Experimentally, CdO3Si (P21/c) has a formation enthalpy of -1189 kJ/mol, or -2.465 eV/atom (monoclinic, 298 K). We ran r2SCAN on CdO3Si (P2_1/c) and found that its heat of formation is -2.4 eV/atom.
In the lab, B2V3 (P4/mbm) shows a formation enthalpy of -303.76 kJ/mol (298 K). We ran r2SCAN on B2V3 (P4/mbm) and found that its heat of formation is -0.8 eV/atom.
When Al3Be2Mn2Rh5Se16 (P2/m) is calculated with r2SCAN, the heat of formation is -0.8 eV/atom.
We ran r2SCAN on TaNbGeSi3 (P4mm) and found that its heat of formation is -0.3 eV/atom.
When Al5Nb (P-62c) is calculated with r2SCAN, the heat of formation is -0.2 eV/atom.
We ran r²SCANh on InN6Pa3 (Ia-3) and found that its heat of formation is -1.5 eV/atom.
When BiGa (Pbcm) is calculated with r²SCAN+rVV10, the heat of formation is 0.0 eV/atom.
We ran r²SCAN+rVV10 on BiGeInSnTe6 (R3) and found that its heat of formation is -0.2 eV/atom.
We ran r2SCAN on B3NO6Si2 (R32) and found that its heat of formation is -2.3 eV/atom.
When IrLiSbSc (F-43m) is calculated with r2SCAN, the heat of formation is -0.9 eV/atom.
In the lab, CuTe (Pmmn) shows a formation enthalpy of -23.19 kJ/mol (powder, 298 K, high-speed emf). We ran r²SCAN+D4 on CuTe (P4/nmm) and found that its heat of formation is -0.1 eV/atom.
When PbSn2Sr (R-3m) is calculated with r2SCAN, the heat of formation is -0.4 eV/atom.
We ran r2SCAN on Cl12MoZr6 (R-3) and found that its heat of formation is -1.7 eV/atom.
When F12MnO2Rb2Zr3 (Imm2) is calculated with r²SCAN+U+rVV10, the heat of formation is -3.7 eV/atom.
We ran r²SCAN+U on Be4CuO5 (P-4m2) and found that its heat of formation is -2.6 eV/atom.
We ran r²SCAN+D4 on ordered WSe0.5S1.5 (P-6m2) and found that its heat of formation is -0.8 eV/atom.
When HfN4Zn2Zr (Pmc2_1) is calculated with r2SCAN, the heat of formation is -1.1 eV/atom.
We ran r2SCAN on CaH3Li (Pnma) and found that its heat of formation is -0.6 eV/atom.
We ran r2SCAN on Al2NO4Ta (Pnma) and found that its heat of formation is -2.8 eV/atom.
When F6GeZn (R-3) is calculated with r2SCAN, the heat of formation is -2.7 eV/atom.
We ran r²SCAN+rVV10 on InS3Sb (R-3m) and found that its heat of formation is -0.5 eV/atom.
We ran r2SCAN on ordered Ga0.75Al0.25 (Pm-3m) and found that its heat of formation is 0.1 eV/atom.
We ran r2SCAN on BaLa5In2 (P4/mmm) and found that its heat of formation is -0.3 eV/atom.
Experimentally, OTl2 (R-3m) has a formation enthalpy of -42.2 kcal/mol. We ran rev-vdW-DF2 on OTl2 (P-3m1) and found that its heat of formation is -0.6 eV/atom.